Simulation summary

trigonal Cd2SeTe in P3m1 by HSE06@PBE => theoretical smallest direct gap 0.936 eV
CuPt-ordered GaAlAs2 in R3m, at 3 GPa by GGA-PBEsol => theoretical smallest direct gap 1.033 eV
cubic GaP by PBE+D3(BJ) => theoretical smallest direct gap 1.803 eV [experimental value: smallest direct gap = 2.8 eV (zincblende, Γ15v to Γ1c)]
SiSn in P63mc, at 2 GPa by GW (G0W0 from PBE) => theoretical smallest direct gap 0.695 eV
H4MgCdO4, isolated sheet, in-plane strain: +2%, biaxial by HSE06@PBE => theoretical smallest direct gap 4.327 eV
orthorhombic Rb2Pd3Se4 in Fddd by LAK => theoretical smallest direct gap 1.315 eV
orthorhombic Pb2ZrHfO6 in Amm2, using the Pb2ZrTiO6 cell parameters by GGA-PBE => theoretical smallest direct gap 2.202 eV
Zr2SnSiO8 in I-4m2 by MS2 => theoretical smallest direct gap 3.624 eV
monoclinic SnWO5 in Cm by PBE0@PBE => theoretical smallest direct gap 4.824 eV
YI3, sheet, on the lattice of BiI3 by GGA-PBE => theoretical smallest direct gap 3.269 eV
rhombohedral Au6CdZrSe6 in R3, biaxial ε∥ = -0.75%, (0001) plane by GGA-PBEsol => theoretical smallest direct gap 0.571 eV
tetragonal TaN in I41md, biaxial ε∥ = -0.5%, (110) plane by PBEsol0 => theoretical smallest direct gap 1.877 eV
hexagonal BaSnS3 in P63/mmc by HSE03 => theoretical smallest direct gap 1.139 eV
AlInGa6As8 in I-42m, -0.5% uniaxial strain along [100] by HSE06@PBE => theoretical smallest direct gap 1.461 eV
LaYIn2O6 in P3m1, at 9 GPa by r2SCAN meta-GGA => theoretical smallest direct gap 2.415 eV
rocksalt GaN by HSEsol => theoretical smallest direct gap 3.659 eV [experimental value: GaN (wurtzite, P63mc): band gap = 3.39 eV (298 K)]
monoclinic Sb2SeTe2 in C2/m, biaxial ε∥ = +1%, (001) plane by DFT-LDA (remark: doubtful: the gap is so narrow that the bands may be crossed or inverted) => theoretical smallest direct gap 0.046 eV [experimental value: unstrained Sb2SeTe2 (alloy, R-3m): band gap = 0.42 eV (98 K, FTIR)]
monoclinic LiBiCl4 in C2/m by optB88-vdW => theoretical smallest direct gap 2.986 eV
orthorhombic Ga3Al3NAs5 in Pmm2 by GGA-PBE => theoretical smallest direct gap 0.545 eV
rhombohedral Ga2AlInO6 in R3, under an applied pressure of 4 GPa by PBE0@PBE => theoretical smallest direct gap 5.285 eV
hexagonal CO2 in P6422 by DFT-LDA => theoretical smallest direct gap 6.396 eV
zinc-blende InP in F-43m, -0.5% biaxial strain in the (001) plane by GLLB-SC => theoretical smallest direct gap 1.181 eV [experimental value: unstrained InP (F-43m): band gap = 1.34 eV (298 K)]
spinel Hf3N4 by GGA-PBEsol => theoretical smallest direct gap 0.988 eV [experimental value: Hf3N4 (cubic (c-Hf3N4), I-43d): band gap = 1.8 eV]
tetragonal Rb2PtCl4 in P4/mmm, using the Cs2PtCl4 cell parameters by GGA-PBE => theoretical smallest direct gap 2.095 eV
Sr2HfZrO6 in P4/mmm, on the lattice of Ba2HfZrO6 by GGA-PBE => theoretical smallest direct gap 3.453 eV
trigonal Rb4PtPdC4 in P-3m1, biaxial ε∥ = -3%, (0001) plane by PBE0@PBE => theoretical smallest direct gap 3.166 eV
rhombohedral LiOH in R3m, -1.5% uniaxial strain parallel to [0001] by GGA-PBE => theoretical smallest direct gap 4.662 eV
orthorhombic TaNbSe5 in Pmm2 by PBE0@PBE => theoretical smallest direct gap 2.322 eV
monoclinic In3Al2Sb5 in C2 by HSE06@PBE => theoretical smallest direct gap 0.907 eV
trigonal MgHg2PbS4 in P3m1 by GLLB-SC => theoretical smallest direct gap 1.403 eV
hexagonal InGaS2 in P-6m2, -2.25% uniaxial strain parallel to [1-100] by HSE06@PBE => theoretical smallest direct gap 1.961 eV
rutile GeO2 in P42/mnm, biaxial ε∥ = -1%, (100) plane by GW (G0W0 from PBE) => theoretical smallest direct gap 3.303 eV [experimental value: unstrained GeO2 (rutile, P42/mnm): band gap = 4.6 eV (single crystal, spectroscopic ellipsometry)]